Computed values

Calculations on MnNi2Ge2 in Cmcm, No. 63 (strained +1.8% in shear between [010] and [100]) with PBE yield an avg. NN distance rNN of 2.400 Å, a shortest Ni–neighbor distance in the first coordination shell of 2.338 Å and a d_max from Ni to its first coordination shell of 2.769 Å.
Calculations on ordered In0.75Ga0.25N in P-43m, No. 215 with HSE06 yield a calculated band gap of 1.00 eV.
Calculations on Cd2FeClBr5 in P3m1 with rVV10 yield an E_form of -0.99 eV per atom.
With LDA, we obtain for cubic PbHfO3 in Pm-3m, No. 221 a Hill shear modulus of 96.44 GPa, an E_Hill of 248.1 GPa, a C11 of 385.7 GPa, a C12 of 97.13 GPa and a C44 of 73.24 GPa.
Calculations on Fe4CdB4Pb in Cmmm, No. 65 (under 4 GPa) with PET-OMat-S (machine-learned potential) yield an atomic volume of 10.9 A^3/atom.
Calculations on ordered Cd0.5Hg0.5S0.5Se0.5 in R3m, No. 160 (ε_biax = -1% in the (0001) plane) with PET-MAD-S 1.6 (machine-learned potential) yield a strain energy Es of 1.512 meV atom⁻¹ and a direction-averaged in-plane stress σip (positive for tension) of -0.862 GPa.
With PBEsol, we obtain for CoMoGe2 in P2_1, No. 4 (+2% [010] uniaxial strain) an electronic density of states near the Fermi level (within about 0.2 eV) of 0.877 states/eV per atom, a strain energy Es of 3.668 meV atom⁻¹ and a σ_uniaxial (tensile > 0) of 4.329 GPa.
Calculations on HfTiO4 in P-4m2 (on the lattice of HfZrO4) with GW (G₀W₀@LDA) yield a calculated lowest direct band-gap energy E_dir of 3.720 eV.
Calculations on Ni3Cu3Sn2 in Pm, No. 6 with rev-vdW-DF2 yield an electronic density of states near the Fermi level (within about 0.2 eV) of 0.494 states/eV per atom.
Calculations on Sn2HfRuO6 in Fm-3m, No. 225 with r²SCAN yield an electronic density of states near the Fermi level (within about 0.2 eV) of 0.268 states/eV per atom, a degree of spin polarisation around EF of -100 % and a highest spin moment of any atom of 1.409 μ_B.
Calculations on Al8NAs4Sb3 in P3m1, No. 156 with LDA yield an electronic density of states near the Fermi level (within about 0.4 eV) of 0.075 states/eV per atom.
Calculations on CaAl2ZrO6 in P4/mmm with PBEsol yield an atomic volume of 9.7 A^3/atom.
Calculations on Li2PtGa in F-43m, No. 216 with PBE yield an atomic volume of 14.0 A^3/atom. In experiments on Li2PtGa (F-43m), the volume is 13.97 Å³/atom (diffraction).
With r²SCAN, we obtain for HfRe2 in P6_3/mmc, No. 194 (ε_biax = -0.75% in the (0001) plane) an atomic volume of 17.0 A^3/atom.
With LAK, we obtain for SrHfO3 in P4/mbm, No. 127 (remark: doubtful: it includes the strain energy of another functional's geometry) an E_form of -3.75 eV per atom. In the lab, SrHfO3 (Pnma) shows a formation enthalpy of -1784 kJ/mol (298 K, Kubaschewski's thermochemical tables).
With PBEsol, we obtain for pyrite-type CdSe2 (remark: doubtful) a low-frequency dielectric constant of 19.3.
Calculations on C in R-3m, No. 166 (R-3m configuration 1 prior to optimization) with LDA yield a total energy with respect to the P63/mmc structure of 5.44 meV atom⁻¹.
Calculations on double perovskite La2CrFeO6 in R-3, No. 148 (-1.5% [1-100] uniaxial strain) with MACE-MPA-0+D3(BJ) (machine-learned potential) yield a strain energy Es of -0.850 meV atom⁻¹ and a σ_uniaxial (tensile > 0) of -0.799 GPa.
Calculations on InAl2BP4 in P3m1, No. 156 with r²SCAN yield a calculated density of 3.223 g cm⁻³, an avg. NN distance rNN of 2.254 Å, a unit-cell edge length a of 3.774 Å, a unit-cell edge length c of 12.68 Å and a mean first-shell distance at the P site of 2.322 Å.
With r2SCAN+rVV10, we obtain for ordered Mg0.6Zn0.4O in R-3m, No. 166 (under 2 GPa) a hole conductivity effective mass (directional harmonic mean) of 1.217 m₀.
Calculations on ordered Ge0.5Sn0.25Si0.25O2 in P1, No. 1 with PBEsol yield an atomic volume of 17.1 A^3/atom.
With PBEsol+U, we obtain for ordered ZnSe0.5Te0.5 in P3m1, No. 156 an incompressibility of 56 GPa.
Calculations on ordered Sr1.5Ca1.5AuHg in Amm2, No. 38 with PET-OMAD-S (machine-learned potential) yield an atomic volume of 30.3 A^3/atom.
With r²SCAN, we obtain for LiTl in Fd-3m, No. 227 (keeping the LiCd lattice) an electronic density of states near the Fermi level (within about 0.2 eV) of 0.116 states/eV per atom, a C11 of 64.29 GPa, a C12 of 65.73 GPa and a C44 of 29.42 GPa.